Compound, Space group, Case, Theory, Remark, Result, experiment
Zr3NbPd2, P4/mmm, -, AM05, -, density of states within about 0.2 eV of the Fermi level 1.094 states/eV per atom, -
Si2CGe, Fmm2, -, LDA, -, volume 16 Å³ per atom, -
Mg3ZrAg4, P4/mmm, -, MACE-MPA-0 (machine-learned potential), -, lowest optical phonon at the zone centre (negative if imaginary) 51.33 cm⁻¹, -
RbRhSe2, R3m, -, PBEsol, -, elastic constant C13 34.91 GPa; elastic constant C33 80.18 GPa; elastic constant C44 26.77 GPa; Poisson's ratio (Hill average) 0.282; longitudinal speed of sound in a polycrystal 3.998 km/s; transverse speed of sound in a polycrystal 2.202 km/s, -
Li3PTeSe3, Cm, -, r2SCAN, -, lowest optical phonon at the zone centre (negative if imaginary) 47.48 cm⁻¹, -
AgAcPb2Se4, I4/mmm, -, PBEsol, without LO-TO splitting, top optical phonon 163 cm⁻¹, -
LaCu4In, F-43m, -, PBEsol, -, energy of formation -0.2 eV per atom, -
In2AlNSb2, P3m1, -, r2SCAN, -, "resistivity times mean free path, ρλ (along c) 85.63 10⁻¹⁶ Ω m²", -
cubic BaSnO3, -, -, HSE06, -, calculated band gap 2.5 eV, band gap 3.1 eV (perovskite)
BaPBiO6, P312, -, PET-MAD-S 1.6+D3(BJ) (machine-learned potential), -, volume 14 Å³ per atom, -
CsNaSn2Sb2, P-3m1, -, PBEsol, -, volume 34 Å³ per atom, -
Ta6CN2, P312, -, PBEsol, -, bulk modulus 299 GPa, -
Au8SF6, R-3, -, HSE06, -, calculated band gap 1.2 eV, -
ordered FrKBr1.5Cl0.5, Pm, -, r2SCAN, -, static permittivity 5, -
PtTe5, Cmmm, external pressure of 3 GPa, r2SCAN, -, density of states within about 0.2 eV of the Fermi level 0.324 states/eV per atom, -
monoclinic H2CdO2, -, +2% (001) biaxial strain, evGW@r2SCAN, -, calculated band gap 4.5 eV, "H2CdO2 (P-3m1): band gap 4.45 eV (nanostructure, 40 nm, optical absorption)"